Computed values

crystal; symmetry; case; experimental value; theory; remark; result
intermetallic Ti₂NbAu; Ama2; -; -; r2SCAN; -; formation energy -0.3 eV/atom
SiS2; Pna21; -; SiS2 (orthorhombic, Ibam): density = 2.04 g/cm³; HSE06+D3; -; "computed least direct gap 4.22 eV; density 2.47 g/cm³; energy above competing phases 33 meV/atom"
O'3-NaNiO2; C2/m; -; -; r2SCAN; the magnetic order is undecided; magnetic moment 0.2 μB/atom
B₂Ce₃N₄; Immm; spin polarization neglected; B2Ce3N4 (Immm): volume = 13.40 Å³/atom (diffraction); r2SCAN; -; volume 13 Å³/atom
MgNiH4; Cmcm; -; -; r2SCAN; -; "density 3.32 g/cm³; cohesive energy 2.76 eV/atom; states at Fermi level 0.149 per eV per atom"
NaCrTe₂ (sodium chromium telluride); P3̄m1; -; -; PBE; -; formation energy -0.5 eV/atom
9R hexagonal perovskite CoCsF₃; -; -; -; r²SCAN+U; -; computed least direct gap 3.79 eV
BeMnO3; C2/m; -; -; r²SCAN+U; -; "largest atomic moment 2.52 μB; magnetisation 0.00 T; lead of parallel spins over the best other order -5 meV per magnetic atom"
ZrMnAs (zirconium manganese arsenide); Pnma; -; -; r2SCAN; -; volume 17 Å³/atom
BrNbSe; R3m; -; -; HSE06; -; computed band gap 1.1 eV
D023-Ga₃Zr; -; -; -; PBE; -; volume 17 Å³/atom
MnThI₆ (manganese thorium iodide); R3; -; -; r²SCAN+U; the magnetic order is undecided; magnetic moment 0.0 μB/atom
Ti₄FeSi₃ (titanium iron silicide); I4/mcm; -; -; r2SCAN; -; "density 4.80 g/cm³; cohesive energy 5.40 eV/atom; states at Fermi level 0.673 per eV per atom"
KCrO2; Cmcm; -; -; r²SCAN+rVV10; -; magnetic moment 0.0 μB/atom
C₂Cl₃N; P2₁/m; -; -; r²SCAN+D4; -; magnetic moment 0.0 μB/atom
AsClCo₂O₃; Ama2; -; -; r²SCAN+U; -; density 3.38 g/cm³
Mo₅P₂Si; I4/mcm; -; -; PBE; -; "density 8.38 g/cm³; energy above competing phases 115 meV/atom; cohesive energy 5.77 eV/atom; states at Fermi level 0.99 per eV per atom"
CsBiF₆ (cesium bismuth fluoride); R3̄; -; -; HSE06; -; formation energy -2.3 eV/atom
Hf₃Nb₂N₄ (hafnium niobium nitride); R3̄m; -; -; r2SCAN; -; volume 12 Å³/atom
As₂Ge₉Te₉; R3m; -; -; r²SCAN+rVV10; -; "density 5.88 g/cm³; energy above competing phases 16 meV/atom; cohesive energy 3.31 eV/atom; states at Fermi level 0.05 per eV per atom"
intermetallic Hf₃Pt₁₅Sn₂; P4/mmm; -; -; PBE; -; formation energy -0.8 eV/atom
intermetallic Ho₂Au₅; P2₁/m; -; -; PBE; -; bulk modulus 102 GPa
NpTcB₄ (neptunium technetium boride); Pbam; -; -; r2SCAN; -; formation energy -0.6 eV/atom
RbKCdBr4; Cmcm; -; -; r2SCAN; -; volume 41 Å³/atom
BKMnO₃; P2₁3; -; -; r²SCAN+U; -; magnetic moment 0.0 μB/atom
GaTaO₄ (gallium tantalum oxide); P2₁; -; -; r²SCAN+rVV10; -; formation energy -2.7 eV/atom
Li₃Co₅O₁₀ (lithium cobalt oxide); C2/m; -; -; r2SCAN; the magnetic order is undecided; "largest atomic moment 0.42 μB; magnetisation 0.00 T; size of the spin polarisation at Fermi level 0.0 %; lead of parallel spins over the best other order -2 meV per magnetic atom"
Zr3Fe4Ge4; Immm; -; -; r2SCAN; -; volume 16 Å³/atom
H₆O₆SiZn; R3; -; -; r²SCAN+rVV10; -; formation energy -1.5 eV/atom
Rb₃AuBr₂ (rubidium gold bromide); I4/mmm; -; -; r2SCAN; -; "density 4.06 g/cm³; energy above competing phases 21 meV/atom; cohesive energy 2.79 eV/atom"
Mn₂NiAuSb₂ (manganese nickel gold antimonide); R3m; -; -; r2SCAN; -; volume 19 Å³/atom
PtBi2; P63/mmc; -; PtBi2 (Pa-3): volume = 25.08 Å³/atom (diffraction); r2SCAN; -; volume 30 Å³/atom